Calculated properties

When tetragonal K2AgSbO4 (space group #82) (in the K2NaSbO4 lattice) is calculated with r²SCAN (remark: without LO-TO splitting), the highest phonon wavenumber at q = 0 (without LO–TO splitting) is 708 cm^-1.
When orthorhombic Cs2MgBrClI2 (space group #71) is calculated with PET-MAD-S 1.6+D3(BJ) (machine-learned potential) (remark: without LO-TO splitting), the highest phonon wavenumber at q = 0 (without LO–TO splitting) is 203 cm^-1.
We ran r²SCAN on tetragonal BaBiO2Cl (space group #107) (remark: without LO-TO splitting) and found that its highest phonon wavenumber at q = 0 (without LO–TO splitting) is 431 cm^-1.
When orthorhombic Ta3Rh5 (space group #65) (+1.6% biaxial strain parallel to (001), zero out-of-plane strain) is calculated with MACE-MPA-0 (machine-learned potential) (remark: without LO-TO splitting), the highest phonon wavenumber at q = 0 (without LO–TO splitting) is 181 cm^-1.
We ran SevenNet-0 (machine-learned potential) on tetragonal Sr4ZnIn (space group #123) (+2.4% [001] uniaxial strain, lateral dimensions fixed) (remark: without LO-TO splitting) and found that its highest phonon wavenumber at q = 0 (without LO–TO splitting) is 106 cm^-1.
When CaPtP (space group P63/mmc) is calculated with PET-OMat-S (machine-learned potential) (remark: without LO-TO splitting), the highest phonon wavenumber at q = 0 (without LO–TO splitting) is 330 cm^-1.
When cubic NbPtGa (space group #216) is calculated with PBEsol (remark: without LO-TO splitting), the highest phonon wavenumber at q = 0 (without LO–TO splitting) is 215 cm^-1.
We ran HISS on Sn2Pb2CGe3 (space group Pmm2) (remark: without LO-TO splitting) and found that its highest phonon wavenumber at q = 0 (without LO–TO splitting) is 452 cm^-1.
When hexagonal Ga3AsSb2 (space group #186) is calculated with PBEsol (remark: without LO-TO splitting), the highest phonon wavenumber at q = 0 (without LO–TO splitting) is 246 cm^-1.
We ran r2SCAN+D3(BJ) on monoclinic BaMgB2O5 (space group #5) (remark: without LO-TO splitting) and found that its highest phonon wavenumber at q = 0 (without LO–TO splitting) is 1382 cm^-1.
We ran MACE-MPA-0 (machine-learned potential) on rhombohedral CdS (cadmium sulfide) (space group #160) (remark: without LO-TO splitting) and found that its highest phonon wavenumber at q = 0 (without LO–TO splitting) is 274 cm^-1. As measured, CdS (F-43m) has a highest zone-centre phonon of 246 cm⁻¹ (film, 4.1 nm, 100 K, in situ resonant Raman).
We ran PBEsol on Heusler TiCo2Al (ε_[110] = -1%, uniaxial) (remark: without LO-TO splitting) and found that its highest phonon wavenumber at q = 0 (without LO–TO splitting) is 360 cm^-1.
We ran SevenNet-l3i5+D3(BJ) (machine-learned potential) on H2As2ZrO6 (space group P-3m1) (remark: without LO-TO splitting) and found that its highest phonon wavenumber at q = 0 (without LO–TO splitting) is 2119 cm^-1.
We ran PBEsol on tetragonal ThNBr (thorium nitride bromide) (space group #129) (-1.5% biaxial strain parallel to (001), zero out-of-plane strain) (remark: doubtful: it relaxed to a cell whose proportions differ from the given one's by over 8%; without LO-TO splitting) and found that its highest phonon wavenumber at q = 0 (without LO–TO splitting) is 569 cm^-1.
When solid hydrogen peroxide (HO) (+2.4% biaxial strain parallel to (110), zero out-of-plane strain) is calculated with r2SCAN+D3(BJ) (remark: without LO-TO splitting), the highest phonon wavenumber at q = 0 (without LO–TO splitting) is 3381 cm^-1.
We ran PET-OMAD-S (machine-learned potential) on orthorhombic Ti3AlB4 (space group #47) (remark: without LO-TO splitting) and found that its highest phonon wavenumber at q = 0 (without LO–TO splitting) is 857 cm^-1.